Formula; Symmetry; System; Method; Result; experimental value
Sr2CoO4; I4/mmm; -; r2SCAN+U; computed bandgap energy 0.0 eV; -
Na2Ca2Eu; P-3m1; -; r2SCAN; V/N 42 Å³ per atom; -
Pd/Pd(100) (T = 390 K, F = 0.05 ML/s); -; -; VASP (PBE); "activation energy for terrace diffusion 0.737 eV; downward interlayer diffusion barrier 0.901 eV; log₁₀(N_isl/cm⁻²) 12.70; exposed seed fraction at a nominal coverage of 1 ML 31.0 %; fraction of atoms exchanged into the seed layer 0.0 %"; -
zirconium tin carbide MAX phase; -; -; r2SCAN; net spin moment 0.0 Bohr magnetons per atom; -
Be-doped (10^17.55 cm⁻³) GaAs alloyed with 33% AlAs and grown at 600 °C with an anion share of 0.42; -; -; VASP (PBEsol with hybrid band edges); "log10 hole carrier concentration (cm-3) 17.48; acceptor ionization energy 0.0363 eV; common logarithm of the compensating charge per cubic centimetre 12.32; chemical-potential supersaturation -0.431 eV"; -
YRu2SiC; #63; -; r2SCAN; V/N 15 Å³ per atom; -
KAgPtCl6; #146; -; r2SCAN+rVV10; heat of formation -1.0 eV per atom; -
GaP with 8×10¹⁶ cm⁻³ Zn at +0.6% strain; -; -; VASP (PBEsol); "dopant ionization energy 49.1 meV; rms radial extent 2.31 nm; carrier freeze-out temperature 169 K"; -
BiCuTe2; P3m1; (11-20) surface; r2SCAN+rVV10; specific surface energy 0.4 J/m2; -
SrAlSi; #194; -; PBEsol; heat of formation -0.4 eV per atom; -
ZnNH; P213; -; r2SCAN; net spin moment 0.0 Bohr magnetons per atom; -
ScAlCO; P63mc; -; r2SCANh; V/N 12 Å³ per atom; ScAlCO (R-3m): volume 11.55 Å³/atom (293 K, diffraction)
H–Si(O)–O–Si–CN dimer under +1% strain; -; -; PBE; "strain and steric energy 0.89 eV per dimer; ionization energy E_I 6.64 eV"; -
hexagonal LaBr3; P63/m; -; r2SCAN+rVV10; "theoretical density 5.08 g/cc; formation energy ΔE_cp relative to the most competing phases -267 meV/atom; atomization energy per atom 4.47 eV per atom"; density 5.07 g/cm³, cohesive energy 4.32 eV per atom (heats of formation)
Sr2InO3Cl; #129; -; r2SCAN+rVV10; computed bandgap energy 2.9 eV; -
CdGaAlTe4; #82; (103) surface, against: TiO2; band alignment in G0W0 (on r2SCAN's bands); "G0W0 valence band offset (hole barrier) from rutile TiO2 -1.71 eV; G₀W₀ limiting barrier height for carriers from rutile TiO2 -1.71 eV"; -
PtSe; R-3m; -; r2SCAN+rVV10; V/N 20 Å³ per atom; -
TlLaOF2; #129; -; vdW-DF-cx; "theoretical density 7.17 g/cc; formation energy ΔE_cp relative to the most competing phases 21 meV/atom"; -
ZrGeSb; #129; -; PBE; computed bandgap energy 0.0 eV; -
TbThAl4; #191; -; r2SCAN; V/N 22 Å³ per atom; -
Pt2ZrAl; #225; -; r2SCAN; heat of formation -1.1 eV per atom; -
PdBi2; #225; -; r2SCAN+rVV10; computed bandgap energy 0.0 eV; PdBi2 (α, C2/m): band gap 0 eV (a metal, no gap)
LuAc2Mg; #225; -; r2SCAN; "theoretical density 7.59 g/cc; atomization energy per atom 3.25 eV per atom; DOS at the Fermi level 0.905 per eV per atom"; -
SrYAsS; #160; -; r2SCAN; heat of formation -2.0 eV per atom; -